Ge2SSe3 (C2), -1.2% biaxial strain in the (001) plane by r2SCAN -> cell parameter a 8.219 Å, b-axis lattice constant 9.296 Å, unit-cell edge length c 8.427 Å, crystal density 4.274 g/cc, average nearest-neighbor distance ⟨dNN⟩ 2.311 Å, minimum distance from Se to its nearest neighbors 2.362 Å
zinc-blende gallium antimonide, biaxial ε∥ = +2.4%, (110) plane by revPBE -> elastic strain energy 8.908 meV per atom
monoclinic NbSi3C2Ge2 (Cm) by PBE -> crystal density 4.882 g/cc, average nearest-neighbor distance ⟨dNN⟩ 2.061 Å, cell parameter a 15.97 Å, b-axis lattice constant 3.007 Å, unit-cell edge length c 5.173 Å, conventional unit cell angle β 108.4 degrees
B2 RuAl, uniaxial strain ε = -3% along [111] by PBEsol -> density of states within about 0.2 eV of the Fermi energy 0.754 states/eV per atom, ⟨vF⟩ 5.775 10⁵ m/s, elastic strain energy 14.36 meV per atom, axial stress under uniaxial loading (tensile positive) -12.00 GPa
tetragonal GaInTe2 (P4/mmm) by WC -> density of states within about 0.2 eV of the Fermi energy 0.460 states/eV per atom, ⟨vF⟩ 7.669 10⁵ m/s
4H-zinc sulphide, biaxial ε∥ = +1.5%, (0001) plane by Stillinger-Weber (force field) -> elastic strain energy 2.518 meV per atom, average in-plane normal stress (+ tensile, − compressive) 1.367 GPa
tetragonal Zn3Mg2O5 (I-4m2), uniaxial strain ε = -0.75% along [001] by LDA -> electron effective mass m* 0.23 m0
rhombohedral AlCu2Co (R3m) by PBE -> ⟨vF⟩ 3.292 10⁵ m/s, spin polarisation near the Fermi level -42.55 %, maximum spin magnetic moment on a single atom 1.157 μ_B, direction-averaged ωp 5.132 eV, unscreened plasma energy in the basal plane 5.068 eV, Drude plasma energy ħω_p along the c axis 5.257 eV
tetragonal V2ZrH4 (I4_1/a), biaxial ε∥ = +3.6%, (110) plane by PBE -> density of states within about 0.4 eV of the Fermi energy 0.538 states/eV per atom, elastic strain energy 15.88 meV per atom, average in-plane normal stress (+ tensile, − compressive) 8.361 GPa
rhombohedral Ga3In3Sc2O12 (R3) by MACE-MPA-0 (machine-learned potential) (remark: without LO-TO splitting) -> highest optical phonon frequency at Γ 621 cm^-1
tetragonal TlAgSr2O4 (P4/mmm) by MS2 (remark: doubtful: it includes the strain energy of another functional's geometry) -> formation energy from the elements -1.51 eV/atom
cubic SrPbO3 (strontium plumbate) (Pm-3m) by PBE -> cell volume per atom 15.8 Å³ per atom [lab value: SrPbO3 (Pnma): volume 14.54 Å³/atom (diffraction)]
ZrTa3C4 (Pmmm) by optB88-vdW (remark: doubtful: the k-mesh, or the interpolation on it, may be too coarse) -> total DOS at the Fermi energy 0.355 states/eV per atom
monoclinic CoFeB2 (P2_1/m), uniaxial strain ε = +3% along [001] by PBEsol -> net magnetization 0.28 μ_B/atom
monoclinic Ti2Zr3N5 (C2/m) by AM05 -> density of states within about 0.2 eV of the Fermi energy 0.409 states/eV per atom
ScSbTe3, 2D form by PBE -> formation energy from the elements -0.65 eV/atom
rhombohedral SrPbF4 (R-3m) by PBEsol -> electron effective mass m* 0.59 m0
trigonal Al2InScN4 (P3m1), -3% biaxial strain parallel to (10-10), zero out-of-plane strain by PBEsol -> low-frequency dielectric constant 10.6
orthorhombic Hf2InKSe6 (Amm2), at 6 GPa by PET-OMat-S (machine-learned potential) -> cell volume per atom 25.1 Å³ per atom
rhombohedral Ge3Si3N8 (R3) by PBEsol (remark: doubtful: it includes the strain energy of another functional's geometry) -> formation energy from the elements -0.65 eV/atom
trigonal TiHfS4 (P-3m1), biaxial ε∥ = +2%, (0001) plane by MACE-MPA-0+D3(BJ) (machine-learned potential) (remark: without LO-TO splitting) -> highest optical phonon frequency at Γ 336 cm^-1
orthorhombic TiSi (titanium monosilicide) (Cmmm), uniaxial strain ε = -3.6% along [001] by MACE-MPA-0 (machine-learned potential) -> lowest zone-center optical phonon frequency (negative if imaginary) 158.7 cm^-1
monoclinic Nb3AsP2 (Cm), Cm atomic arrangement with 42% mixed pairs by r2SCAN -> formation energy from the elements -0.99 eV/atom
rock-salt lead telluride, biaxial ε∥ = -0.5%, (110) plane by rev-vdW-DF2 -> elastic strain energy 0.446 meV per atom, average in-plane normal stress (+ tensile, − compressive) -0.396 GPa
monoclinic Ti3ZrSi4 (Pm), uniaxial strain ε = -2.4% along [100] by PBEsol -> longest Ti bond length in the first coordination shell 2.811 Å, average transverse strain 0.588 %
hexagonal Cu6PtCo (P-6m2), biaxial ε∥ = +0.75%, (0001) plane by PBE -> cell volume per atom 12.6 Å³ per atom
WSSe, 2D form by PBEsol (remark: without LO-TO splitting) -> highest optical phonon frequency at Γ 419 cm^-1
delafossite RhCuO2, biaxial ε∥ = +1.5%, (0001) plane by PBEsol -> lowest zone-center optical phonon frequency (negative if imaginary) 135.8 cm^-1
tetragonal Sc2PI3 (P4/mmm) by revPBE -> cell volume per atom 31.2 Å³ per atom
monoclinic Mg2GeO2Se2 (Cm), -4.5% [010] uniaxial strain, lateral dimensions fixed by HSE06@PBE -> calculated energy gap 1.45 eV
rhombohedral SnZn2GeO6 (R3), biaxial ε∥ = -1.2%, (0001) plane by LDA -> cell volume per atom 10.1 Å³ per atom
triclinic PtPd3Se4S4 (P-1), biaxial ε∥ = +3%, (001) plane by PBEsol (remark: doubtful) -> elastic strain energy 12.87 meV per atom